{"formula": "C₂₈H₁₀F₁₀", "sg": "P1̄", "xc": "r2SCAN+rVV10", "atomic volume [Å³ per atom]": 11, "measured": "volume = 11.82 Å³/atom (160 K, diffraction)"}
{"formula": "Ba₂Pd₄ZnGe₃", "sg": "P4̄m2", "xc": "r2SCAN meta-GGA", "atomic volume [Å³ per atom]": 21}
{"formula": "CoSn2F11", "sg": "Ibam", "xc": "r2SCAN+U", "atomic volume [Å³ per atom]": 13}
{"formula": "CsVO₂(SO₄)", "sg": "Pbcm", "xc": "r2SCAN meta-GGA", "atomic volume [Å³ per atom]": 16}
{"formula": "C₆H₉ClN₂O₂", "sg": "C2/c", "xc": "r2SCAN+rVV10", "atomic volume [Å³ per atom]": 9, "measured": "volume = 9.23 Å³/atom (220 K, diffraction)"}
{"formula": "MgAuGa₂", "sg": "Cmcm", "xc": "r2SCAN meta-GGA", "atomic volume [Å³ per atom]": 18}
{"formula": "Rb2SrSnO4", "sg": "I-4", "xc": "r2SCAN meta-GGA", "atomic volume [Å³ per atom]": 22}
{"formula": "Rh₄Pt₃Sn", "sg": "C2/m", "xc": "r2SCAN meta-GGA", "atomic volume [Å³ per atom]": 15}
{"formula": "LaRhPd₂Al₄", "sg": "R3̄m", "xc": "r2SCAN meta-GGA", "atomic volume [Å³ per atom]": 18}
{"formula": "NbV₂Pd₉", "sg": "P4/mmm", "xc": "r2SCAN meta-GGA", "atomic volume [Å³ per atom]": 15}
{"formula": "Rh2IrZn5", "sg": "I4/mmm", "xc": "r2SCAN meta-GGA", "atomic volume [Å³ per atom]": 13}
{"formula": "AgMgO₂", "sg": "Cmmm", "xc": "r2SCAN meta-GGA", "atomic volume [Å³ per atom]": 12}